{"formula": "triclinic FrRuCl4F2", "sg": "P-1", "xc": "DFT (PBEsol)", "remark": "not the ground state", "formation energy [eV atom⁻¹]": -1.30}
{"formula": "trigonal ordered Ge0.5Sn0.5S1.5Te0.5", "sg": "P3m1", "xc": "TM", "near-Fermi-level density of states (DOS, window half-width ≈ 0.2 eV) [states/eV per atom]": 0.282}
{"formula": "rhombohedral Pb7S5Se2", "sg": "R-3m", "xc": "r2SCAN meta-GGA", "unit-cell parameter a [Å]": 4.265, "length of lattice vector c [Å]": 73.12, "ρ [g/cm^3]": 7.648, "mean NN distance [Å]": 3.005}
{"formula": "tetragonal AgNi2VS4", "sg": "P-42m", "case": "+1.2% [110] uniaxial strain", "xc": "r2SCAN meta-GGA", "net magnetization [μ_B/atom]": 0.25}
{"formula": "orthorhombic Zn2N", "sg": "Pnnm", "xc": "PET-OMat-S (machine-learned potential)", "Hill shear modulus [GPa]": 31.91, "modulus of elasticity (Hill average) [GPa]": 86.99, "Voigt-Reuss-Hill Poisson ratio ν_VRH": 0.363, "polycrystalline longitudinal elastic wave velocity vl [km/s]": 4.843, "transverse acoustic velocity vT in polycrystalline form [km/s]": 2.246, "Debye temperature (elastic) [K]": 323.1}
{"formula": "tetragonal BaFeCoP2", "sg": "I-4m2", "xc": "HSE06 hybrid DFT", "bulk modulus B0 [GPa]": 103}
{"formula": "HgCdC4N4S4", "sg": "I-4", "case": "on the lattice of HgZnC4N4S4", "xc": "DD-r2SCANH", "calculated smallest valence-to-conduction band gap at the same k-point [eV]": 5.008, "experiment": "unstrained HgCdC4N4S4 (I-4): band gap = 3.27 eV"}
{"formula": "tetragonal NaClF", "sg": "I4/mmm", "xc": "HSE06 hybrid DFT", "calculated band-gap energy [eV]": 3.45}